With r²SCAN+rVV10, we obtain for the (110) surface of Ti2WAl (P4/mmm) (6.8 Å film) an electron work function of 4.73 eV.
With SevenNet-l3i5 (machine-learned potential), we obtain for a neutral vacant Al site (Va$_{\mathrm{Al}}$) (site 3 of 4) in Al$_{9}$MoPtW (#149) (36-atom simulation cell, with respect to the elemental phases) a defect formation energy of 1.43 eV.
Calculations on the (001) surface of BeP2 (P21/c) (10.3 Å film) with rSCAN yield a valence band maximum below the vacuum level of 5.44 eV.
With PBEsol+DMFT, we obtain for a (100) thin film of Co$_{3}$W (~8 Å thick ({0001} of the parent hexagonal lattice), outermost Co replaced by Ir) a calculated band gap of 0.00 eV.
With DFT (PBEsol), we obtain for Zn2GeSi2O8 (C2/m) a conduction-band effective mass of 0.36 m_e.
With r2SCAN meta-GGA, we obtain for InPt$_{4}$(100) (#87) (6.3 Å thick film) an average nearest-neighbor distance of 2.669 angstrom, a film thickness measured between the outermost atomic centers of 5.046 angstrom and a shortest interatomic distance of 2.652 angstrom.
Calculations on Ga at the In position (Ga$_{\mathrm{In}}$) in InRu$_{3}$Y$_{4}$ (#123) (1 out of 4) with DFT (PBEsol) yield a mean density of states in a window of roughly ±0.4 eV centred on E$_{F}$ of 0.561 states/eV per atom.
With DFT (PBEsol), we obtain for GaNi$_{2}$Sc$_{3}$(110) (#123) (4.5 Å thick film) (remark: doubtful) a mean density of states in a window of roughly ±0.2 eV centred on E$_{F}$ of 0.874 states/eV per atom.
With r²SCAN+rVV10, we obtain for RuRh3 (I4/mmm) a mean density of states in a window of roughly ±0.2 eV centred on E$_{F}$ of 1.189 states/eV per atom and an average band velocity magnitude at E$_{F}$ of 5.016 10⁵ m/s.
With DFT (PBEsol), we obtain for Re at the Pt position (Re$_{\mathrm{Pt}}$) in A15 Cr$_{3}$Pt (with 12.5% rhenium) a mean density of states in a window of roughly ±0.4 eV centred on E$_{F}$ of 1.296 states/eV per atom.
Calculations on the (001) surface of Hf2Ir (I4/mmm) (10.4 Å film) with DFT-LDA yield an electron work function of 4.37 eV.
With r²SCAN+rVV10, we obtain for Hf3Te2 (I4/mmm) a lattice constant a of 3.685 angstrom and a unit cell dimension c of 18.23 angstrom. Experiment gives it a = 3.684, c = 17.901 Å (cell quoted from ICSD entry 75936).
Calculations on Ca at the Sn position (Ca$_{\mathrm{Sn}}$) in α-PbO2-type tin dioxide (1 out of 8) with optPBE-vdW (remark: doubtful: it includes the strain energy of another functional's geometry) yield a substitution energy E$_{sub}$ of 0.96 eV.
Calculations on the (11$\bar{2}$0) facet of lead hafnate (PbHfO$_{3}$) (#148) (11.3 Å thick film) with HSE12s yield a calculated band gap of 4.50 eV. When bulk PbHfO3 (perovskite, Pbam) is measured, the band gap is 3.4 eV (optical measurement).
With r2SCAN meta-GGA, we obtain for a (100) thin film of Ni$_{2}$PtTi$_{2}$ (around 10 Å in thickness, indices relative to the ordered structure's axes) a mean density of states in a window of roughly ±0.2 eV centred on E$_{F}$ of 0.642 states/eV per atom.
Calculations on LiBiS (P21/m) with HSE06 hybrid DFT yield a calculated band gap of 0.00 eV.
With r2SCAN meta-GGA, we obtain for Ba$_{2}$CuLiP$_{2}$(11$\bar{2}$0) (#187) (8.6 Å thick film) an electron affinity χ of 1.82 eV.
Calculations on In substituting for Sn in Hf5SnSb2 (C2/c) (1 in 4) with r2SCAN meta-GGA yield a mean density of states in a window of roughly ±0.4 eV centred on E$_{F}$ of 0.632 states/eV per atom.
With DFT (PBEsol), we obtain for a neutral Zn-on-Mg antisite defect (Zn$_{\mathrm{Mg}}$) in HfMgO$_{4}$Zn (#74) (28-atom simulation cell, with respect to the elemental phases) a defect formation energy of 2.84 eV.
Calculations on Cd at the Ga position (Cd$_{\mathrm{Ga}}$) (site 3 of 3) in Cu$_{4}$Ga$_{3}$O$_{8}$Sc (#10) (1 out of 6) with HSE06 hybrid DFT yield a calculated largest gap near E$_{F}$ of 1.836 eV, a calculated energy of the lowest unoccupied state relative to the highest occupied state of 0.000 eV, a total magnetization of the cell of 1 Bohr magnetons and a maximum local spin moment of 0.295 Bohr magnetons.
With HSE06 hybrid DFT, we obtain for Ta at the Hf position (Ta$_{\mathrm{Hf}}$) in HfIrRhSn (#119) (1 out of 8) a substitution energy E$_{sub}$ of 1.61 eV.
Calculations on a (0001) thin film of Al$_{4}$Ir$_{2}$Mn (≈13-Å-thick layer with the outermost Al substituted by Sn, indices in the ordered crystal's lattice basis) with HSE03 yield a mean density of states in a window of roughly ±0.2 eV centred on E$_{F}$ of 0.353 states/eV per atom, a spin polarisation near the Fermi level of -7.96 % and a maximum local spin moment of 3.922 Bohr magnetons.
Calculations on the (010) surface of HfZr3S6 (C2/m) (21.3 Å film) with HSE06 hybrid DFT yield a calculated band gap of 0.00 eV.
With r2SCAN meta-GGA, we obtain for Sb at the S position (Sb$_{\mathrm{S}}$) (site 3 of 3) in a sheet of Pt$_{2}$S$_{3}$Se (1 out of 18) a lattice constant a of 3.599 angstrom, a b-axis lattice constant of 6.203 angstrom, a thickness d from the bottommost to the topmost atom of 3.010 angstrom, an average nearest-neighbor distance at the 3-coordinate dopant site of 2.651 angstrom and a relative change in area per atom of 0.733 %.
With r2SCAN meta-GGA, we obtain for Al$_{2}$La$_{3}$Mg(110) (#123) (10.6 Å thick film) an electron work function of 2.83 eV.
Calculations on Ca$_{3}$MgN$_{6}$Nb$_{2}$ (#1) with TPSS yield an enthalpy of formation of -1.15 eV/atom.
With HSE06 hybrid DFT, we obtain for IrMo$_{3}$Pt$_{2}$(100) (#10) (9.7 Å thick film) an electron work function of 5.11 eV.
With DFT (PBEsol), we obtain for PdPt$_{11}$Te$_{6}$ (#1) (closely spaced dopants) a mean density of states in a window of roughly ±0.4 eV centred on E$_{F}$ of 0.470 states/eV per atom.
Calculations on Li at the Cu position (Li$_{\mathrm{Cu}}$) in Al$_{3}$CuPt$_{4}$Sr$_{2}$ (#115) (1 out of 4) with HSE06 hybrid DFT yield a substitution energy E$_{sub}$ of -0.55 eV.
With r2SCAN meta-GGA, we obtain for N$_{2}$Sc$_{2}$Zr (#166) an enthalpy of formation of -1.69 eV/atom.
With LDA (VWN), we obtain for AuCaGa(110) (#12) (7.8 Å thick film) (remark: doubtful: it includes the strain energy of another functional's geometry) a γ$_{surf}$ of 1.32 J/m².
With DFT (PBEsol), we obtain for CdSe$_{4}$Zn$_{3}$ (#38) a mean atomic volume of 25.0 Å^3/atom.